Experiment gives undoped WSe2 (2H, P63/mmc) a band gap of 1.2 eV. With rVV10, we obtain for chromium substituting for tungsten in 2H-WSe2 (No. 194) (1 in 8) a calculated widest gap near the Fermi level of 0.689 eV and a calculated gap between filled and empty levels of 0.689 eV.
Calculations on the (001) face of V5Se2S2 (No. 12) (6.4 Å film) with r²SCAN (remark: doubtful) yield a surface energy of 0.49 J/m².
With r²SCAN, we obtain for VZnPt7 (Imm2) a density of states within about 0.4 eV of the Fermi level of 0.712 states/eV per atom and an energy of mixing from VZn8 and VPt8 in the I4/mmm structure of -123.3 meV/atom.
With r2SCAN0, we obtain for Cu substituting for Ag in AgHg2TlS4 (I-42m) (1 in 4) a calculated widest gap near the Fermi level of 1.151 eV and a calculated gap between filled and empty levels of 1.151 eV.
With HSE06, we obtain for a neutral vacancy on the copper sublattice in Ni5CuGe2 (No. 55) (32-atom cell, from the pure elements) (remark: doubtful: it includes the strain energy of another functional's geometry) a defect formation energy of 0.88 eV.
With GGA-PBEsol, we obtain for RhPt2Pd8 (No. 12) a bulk modulus of 228 GPa.
With HSE06, we obtain for a neutral vacancy on the titanium sublattice in a sheet of Hf2TiS6 (36-atom cell) a calculated widest gap near the Fermi level of 0.814 eV and a largest spin moment on one atom of 0.463 μB.
Calculations on the (100) surface of InGa2As3 (C2) (18.4 Å film) with GGA-PBEsol yield a surface energy of 0.62 J/m².
Calculations on HfSe4 (P4/mcc) with PET-OMAD-S (machine-learned potential) yield a shear modulus (Hill average) of 36.01 GPa, a Young's modulus (Hill average) of 84.21 GPa, an elastic constant C11 of 113.0 GPa, an elastic constant C12 of 20.12 GPa, an elastic constant C13 of 2.06 GPa and an elastic constant C33 of 109.0 GPa.
Calculations on Ba5Pb3O8 (No. 107) with SevenNet-0+D3(BJ) (machine-learned potential) yield a volume of 19.6 Å³ per atom.
With LDA, we obtain for the (110) surface of AuSn4 (I41/a) (6.6 Å film) a density of states within about 0.2 eV of the Fermi level of 0.462 states/eV per atom.
Calculations on a 2D sheet of AsP with vdW-DF3-opt2 (remark: doubtful) yield an ionization potential of 6.32 eV.
With r2SCAN+rVV10, we obtain for fluorine substituting for oxygen (site 4 of 6) in ZrW2O8 (No. 31) (1 in 32) a net spin moment of the cell of 1 μB and a largest spin moment on one atom of 0.374 μB.
Calculations on ZrTaCoNi3 (No. 160) with PET-OMat-S (machine-learned potential) yield a bulk modulus of 187 GPa.
Calculations on Mn3Co2 (C2/c) with r²SCAN (remark: without LO-TO splitting) yield a top optical phonon of 318 cm⁻¹.
With r²SCAN, we obtain for zinc substituting for zirconium (6-fold site) in hexagonal ZrO (1 in 18) a substitution energy of 4.09 eV.
With GGA-PBEsol, we obtain for bromine substituting for selenium (site 1 of 6) in a sheet of ordered W0.2Mo0.8S0.8Se1.2 (1 in 12) (remark: doubtful) a net spin moment of the cell of 0.333 μB and a largest spin moment on one atom of 0.077 μB.
Calculations on a film with its surfaces parallel to the (001) planes of La3Pt2Cu4 (about 8 Å thick ({10-11} on the underlying hexagonal axes), with Ag for the outermost Cu) with MVS yield a work function of 3.34 eV.
Calculations on Al2PAs (I-42d) with PET-MAD-S 1.6 (machine-learned potential) yield an energy of formation of -0.67 eV per atom.
With BLYP, we obtain for V3Ni4Si4 (Immm) a density of states within about 0.4 eV of the Fermi level of 0.843 states/eV per atom.
With HISS, we obtain for the (001) face of ZnWO4 (No. 14) (7.7 Å film) an ionization potential of 8.87 eV.
Calculations on the (110) face of KNa2P (No. 225) (12.7 Å film) with HSE06 yield a calculated smallest direct gap of 0.927 eV.
With BLYP+D3, we obtain for the (010) face of K2CdSbH (No. 11) (4.8 Å film) (remark: doubtful: it includes the strain energy of another functional's geometry) a surface energy of 0.42 J/m².
With LDA, we obtain for the neutral zinc self-interstitial in Ca2Zn3Ga4Al (No. 115) (30-atom cell, from the pure elements) (remark: doubtful: it includes the strain energy of another functional's geometry) a defect formation energy of 1.35 eV.
With GGA-PBEsol, we obtain for the (11-20) face of ZrNb2CrC4 (No. 160) (7.9 Å film) a work function of 3.76 eV.
With r²SCAN, we obtain for the (110) face of MnCo2Al3 (No. 123) (6.0 Å film) a net moment of 0.77 μB per atom.
With r²SCAN, we obtain for the (100) surface of Ti2NiP (P21/m) (9.1 Å film) a density of states within about 0.2 eV of the Fermi level of 0.969 states/eV per atom.
Calculations on neutral antisite tungsten on the arsenic sublattice (8-fold site) in WAs2 (No. 12) (36-atom cell, As-rich) with r²SCAN yield a defect formation energy of 2.52 eV.
Calculations on HfTa5Mo4 (No. 123) with MS-B86bl yield a density of states within about 0.2 eV of the Fermi level of 0.906 states/eV per atom.
Calculations on HfFeGe (No. 129) with PBEsol+DMFT yield a largest lasting moment of a d shell in the paramagnet of 0.195 μB, a largest instantaneous moment of a d shell of 1.714 μB and a mass enhancement of the quasiparticles of 1.258.
With r²SCAN, we obtain for lead substituting for aluminum in LaYAl2 (No. 225) (1 in 16) a density of states within about 0.4 eV of the Fermi level of 0.425 states/eV per atom.
With GGA-PBEsol, we obtain for the (100) face of CaCo2Si2 (No. 139) (9.6 Å film) a surface energy of 2.04 J/m².